First-principles data

Ba1 O8 P2 Sr2 (R$\bar{3}$m) by r2SCAN => ΔH$_f$ -3.15 eV atom⁻¹
α-LiAlH4 (P21/c) by HSE06 => calculated band gap 5.73 eV
CaCu5-type LaNi$_5$ (P6/mmm) by r2SCAN => G 63 GPa, Young's modulus E 165 GPa; vs expt.: shear modulus 59.2 GPa (ultrasound), Young's modulus 162.8 GPa (0 K, resonant ultrasound)
Ca1 Pd1 Sn2 (Cmcm) by r2SCAN => volume 23.2 Å^3/atom